We ran HISS on Ba4N2HBr [R-3m] and found that its calculated electronic band gap is 2.30 eV.
We ran DD-r²SCANH on a neutral O vacancy (site 7 of 7) in triclinic ThTa2O7 [#2] (40-atom cell) and found that its calculated HOMO-LUMO gap is 2.654 eV.
When triclinic Pb8SeSTe6 [#2] is calculated with DFT-PBEsol (remark: doubtful), the electron effective mass m* is 0.12 m0.
We ran MVS on Pt substituting for Pd (site 1 of 3) in Pd4NiCuSn2 [Pmmm] (25% Pt) and found that its density of states within about 0.4 eV of the Fermi energy is 0.367 states/eV per atom.
We ran HISS on the (010) surface of Cd3Zn2S3Te2 [Cm] (4.2 Å film) and found that its calculated E_g^dir is 3.522 eV.
We ran PET-OMat-S (machine-learned potential) on tetragonal Hf3FeRh2 [#123] and found that its volume is 16.7 A^3/atom.
When rhombohedral BaLaTe2 [#160] is calculated with MS-PBEl, the density of states within about 0.4 eV of the Fermi energy is 0.517 states/eV per atom.
When a neutral H interstitial in La5GeSe4 [I4/m] (30-atom cell, from the pure elements) is calculated with r²SCAN+rVV10+SOC, the defect formation energy is -0.05 eV.
When Si substituting for O (site 1 of 3) in Ta2O5 [Cmmm] (1 in 20) is calculated with DFT (r2SCAN), the unit cell dimension a is 3.847 angstrom, the cell parameter along the b axis is 12.98 angstrom, the c is 3.972 angstrom, the average distance from the impurity site to the 2 nearest atoms is 1.710 angstrom and the volumetric strain based on volume per atom is 2.808 %.
We ran SevenNet-0 (machine-learned potential) on cubic Mo6PtGa [#200] and found that its volume is 15.6 A^3/atom.
When a Hg-on-In substitution in tetragonal AuAg2In [#119] (1 in 8) is calculated with DFT (r2SCAN), the density of states within about 0.4 eV of the Fermi energy is 0.300 states/eV per atom.
We ran WC on a (0001)-oriented hexagonal Cu3Sn surface [#194] (8.5 Å film) and found that its calculated electronic band gap is 0.00 eV. Experiment gives bulk Cu3Sn (Cmcm) a band gap of 0 eV (metallic, no gap).